compound	space group	system	functional	remark	result	experimental value
Ru(0001) (clean surface)	-	reaction Ru(acac)2(CO)2 → C12H13O6Ru* + H* (by C-H scission; Ru(acac)2(CO)2 = bis(acetylacetonato)dicarbonylruthenium), 1.57 nm² supercell	r2SCAN+rVV10	-	C–H separation at the saddle point for the bond that breaks 1.40 angstrom; lower bound for the imaginary normal-mode frequency of the first-order saddle point 737 1/cm; zero-point energy difference between the transition state and the separated reactants -0.23 eV	-
zinc-blende GeSi	F-43m	interstitial Zn	HSE06	a lower state may be missing; this method missed its lab check on levels	E_ZPL (electron capture, initial charge +1) 0.55 eV; structural relaxation energy after a defect of charge +1 captures an electron 0.04 eV; emission peak energy for radiative electron capture in charge state +1 0.50 eV; PL FWHM (300 K, electron capture, initial charge +1) 0.11 eV	-
single Pb adatom on a free-standing pristine 1H-MoTe₂ monolayer	-	as-landed position, N_sheet = 63 with PBC	HSE06+rVV10 on r2SCAN+rVV10 geometries	-	energy of the highest occupied state referenced to the atom-side vacuum level -4.55 eV; LUMO energy relative to the vacuum level on the atom's side -3.67 eV	-
amorphous phase of InGaZnO₄ (3 K/ps quench)	-	O atom (bonded to 1 In, 1 Ga and 1 Zn; 2.79 Å from the defect) at interstitial H (charge -1; as H on metal; nearest metals In at 1.9 Å, Zn at 1.9 Å, Zn at 2.5 Å, In at 3.2 Å and In at 3.3 Å)	HSE06 on r2SCAN geometries	such values missed their lab check; a learned potential made the glass; usually not the lowest form at this charge; includes a lasting rearrangement of the glass	¹⁷O quadrupole coupling constant (C_Q) -4.83 MHz	-
F-adsorbed Al(100) (θ = 18.9 F/nm², initially adsorbate-free surface)	-	1.27 nm² surface cell	r2SCAN+rVV10	a rebuilt layer, which a real surface needn't reach	q_Al from Bader analysis before modification, averaged over surface Al that will bond to 1 added F 0.00 e; ⟨d(Al–Al)⟩ of the intact back bonds before modification for surface Al bonded to 1 of the added F atoms 2.842 angstrom; average length of the unbroken Al–Al back bonds after surface modification, for surface Al atoms with 1 added F attached 2.803 angstrom	-
bare (001) face of TiSi₂ in the C54 structure (Strukturbericht notation)	-	reaction MoO2Cl2 → MoO2Cl* + Cl* at a full inhibitor layer of ethanol (bound by EtOH → C2H5O* + H*; 5.1 per nm²), less one molecule per cell,, 1.57 nm² supercell, gas pressure 10 Pa	transition-state theory on optB88-vdW//r2SCAN+rVV10	not checked against measurements; an unconfirmed saddle; other bonds change too; the inhibitors move aside, over an unknown barrier; the slab has a lower form; with estimated vibrations	Arrhenius activation energy of the reaction from the adsorbed state at 400 °C 0.79 eV; base-10 logarithm of the unimolecular rate constant from the adsorbed state in s⁻¹ at 400 °C 7.3; log10(k_rev/s⁻¹) at 400 °C 3.7; log10 of the forward rate per site in s⁻¹ at 400 °C, ignoring the reverse reaction 4.2	-
a 2-atom Pt cluster on bare MgO(100)	-	lowest form found, unreacted with the surface	HSE06+D3(BJ)//r2SCAN+rVV10	the same calculation in r2SCAN+rVV10 missed its lab check	cluster binding energy per atom vs. separated adatoms on the surface (positive = bound) 0.31 eV; E_detach (one atom to an isolated adatom) 0.62 eV; average binding energy per atom of the supported cluster, free-atom reference (positive = bound) 2.90 eV	-
polar Pca2_1 Hf₀.₅Zr₀.₅O₂(001) slab between the (0001) faces of two zirconium electrodes shorted together	-	d = 8 cation planes, ordered cation sublattice, hcp Zr strained to be commensurate with the film, one domain, abrupt junctions, P referred to the cubic fluorite parent phase	LDA on r2SCAN+rVV10 geometries	not checked against measurements; the electrode is strained by up to 6.6%; an electrode reconstructed	electric field across the film thickness (negative when opposing the polarisation) 2.5 MV/cm	-
HfO₂(1̄11) (monoclinic, fluorinated surface, 18.3 F/nm²)	-	ligand transfer F* + AlH(CH3)2 → H* + AlF(CH3)2, which hands H to a top Hf atom (originally bonded to 5 F and 3 O), 1.31 nm² surface cell	r2SCAN+rVV10	not checked against measurements; the starting site has a lower form; the surface is metastable, as it has a lower form	initial-state adsorption energy E_ads (negative values indicate binding) -1.78 eV	-
Rh	Fm3̄m	isolated [111] nanowire with a diameter of 0.43 nm, made, temperature 300 K, axial current flow, 7 atoms in the 1D unit cell	RPBE on rescaled r2SCAN geometries	not checked against measurements; functionals differ widely on its moments; another spin state competes	ballistic conductance at -0.2 eV relative to the Fermi level 1.56 G₀; ballistic conductance at -0.1 eV relative to the Fermi level 2.35 G₀; ballistic conductance at +0.1 eV relative to the Fermi level 2.24 G₀; ballistic conductance at +0.2 eV relative to the Fermi level 2.48 G₀	-
gas-phase reaction Ru(C2H5)Cp(CO) + Si(CH3)(OSiH3)3 → Ru(Si(OSiH3)3)(C2H5)(CH3)Cp(CO)	-	second reactant: a molecular model of a methyl; surface modeled: a low-k organosilicate	r2SCAN-D4//ωB97X-D3(BJ)	not checked against measurements	enthalpy change from reactants to products at 298 K 0.3 kJ/mol	-
gas-phase oxidative addition of SiH₄ to Ni(PF₃)₃ to form NiH(SiH₃)(PF₃)₃	-	-	ωB97X-D3(BJ)	a species has a lower, rearranged form; a species is a high-lying triplet, not what would really form	interatomic distance of the former Si–H bond in the product 3.03 angstrom; Si–H Mayer bond order in the product (broken bond) 0.00; Ni–Si internuclear separation for the product's new bond 2.34 angstrom; Ni-Si Mayer BO (bond formed, product) 0.73; Ni–H internuclear separation for the product's new bond 1.59 angstrom; Ni-H Mayer BO (bond formed, product) 0.64	-
Lu-substituted m-phase Hf₀.₅Zr₀.₅O₂ (P21/c) with a Lu cation fraction of 6.25% and a compensating O-vacancy fraction of 1.56%	-	fully relaxed, single Hf₁₅Zr₁₅Lu₂O₆₃ SQS	r2SCAN+rVV10	-	mean static relative permittivity at constant strain 18.2; smallest principal component of the clamped static dielectric tensor 15.2; intermediate principal static κ at fixed strain 19.0; maximum principal static dielectric constant, strain-clamped 20.3	-
OsAl	Pm3̄m	-	RPBE	-	length of lattice vector a 3.0334 angstrom	a = 3.001 Å
corundum-type Ga₂O₃	-	point defect Ti_Ga, charge +1, defect conc. 1E20 cm-3, w/o free-carrier scattering	r2SCAN + T-matrix and Boltzmann transport	this method missed its lab check on dopants that give free carriers	mean phonon-defect scattering rate τ⁻¹ at 1.5 THz from the mass perturbation VM alone 0.023 ns⁻¹; mean phonon-defect scattering rate τ⁻¹ at 2 THz from the mass perturbation VM alone 0.079 ns⁻¹; mean phonon-defect scattering rate τ⁻¹ at 3 THz from the mass perturbation VM alone 0.51 ns⁻¹; mean phonon-defect scattering rate τ⁻¹ at 4 THz from the mass perturbation VM alone 3.0 ns⁻¹; mean phonon-defect scattering rate τ⁻¹ at 6 THz from the mass perturbation VM alone 10 ns⁻¹; mean phonon-defect scattering rate τ⁻¹ at 8 THz from the mass perturbation VM alone 15 ns⁻¹	-
gas-phase reaction SiMe3(NHiPr) → SiHMe3 + HN=CMe2	-	-	ωB97M-V//PBE0-D3(BJ)	not checked against measurements	reaction enthalpy change, ΔH_rxn (298 K) 136.6 kJ/mol; reaction free energy at 298 K and 1 bar 88 kJ/mol; reaction free energy at 500 K and 1 bar 53 kJ/mol; reaction free energy at 700 K and 1 bar 19 kJ/mol	-